Formula; Space group; System; Method; Volume [Å³ per atom]; measured
ordered CsCuS0.5Se0.5; No. 38; -; PBEsol; 33.9; -
MgTa2Ti; No. 123; -; HISS+SOC; 18.5; -
Li3Ga; No. 225; at 3 GPa; HSEsol; 14.3; -
Ba4CuPdO6; C2/m; -; r2SCAN; 17.2; -
RuAl; P4/mmm; -; OFR2; 13.2; RuAl (Pm-3m): volume 13.39 Å³/atom (diffraction)
Ti3NbAl4; No. 6; -; HSE06; 16.1; -
ordered Ga0.25Al0.75Bi; No. 115; -; r2SCAN; 32.3; -
TaW4; No. 166; -; PBEsol; 16.0; -
Al4N3P; No. 156; -; r2SCAN+SOC; 12.5; -
W2GeC; No. 194; -; HSE06; 13.2; -
ordered Cs0.5Rb0.5AuO2; No. 38; at 1 GPa; PBEsol; 21.9; -
AgCuAl3; No. 107; -; mBEEF; 15.0; -
Pt2AuZn3; P4/mmm; at 3 GPa; OFR2; 14.3; -
Hf2ZrN; Cmmm; +1.2% uniaxial strain along [010]; r2SCAN+rVV10; 17.6; -
gamma-gallium selenide; No. 160; +2% uniaxial strain along [1-100]; LDA; 23.6; unstrained GaSe (P63/mmc): volume 24.13 Å³/atom (diffraction)
Sr3W2O9; No. 166; -; LDA; 12.3; -
Ge4C; No. 160; +3% biaxial strain in the (0001) plane; GFN1-xTB (tight binding); 20.6; -
chalcopyrite CuInS2; I-42d; -1% biaxial strain in the (100) plane; PET-MAD-S 1.6 (machine-learned potential); 21.1; unstrained CuInS2 (I-42d): volume 21.20 Å³/atom (diffraction)
ordered InAl0.5Ga0.5NSb; No. 6; -; HSE06; 22.2; -
HfNbZnC; No. 164; -; PBEsol; 15.1; -
Ag2HgPbTe4; No. 121; -; r2SCAN+SOC; 34.7; -
LaAuSTe; No. 166; -; vdW-DF-C09; 27.7; -
CsAuO2; No. 63; -; r2SCAN+D3(BJ)-ATM; 24.1; -
Rb2NaAsBr2Cl4; I4/mmm; -; MS-B86bl; 32.5; -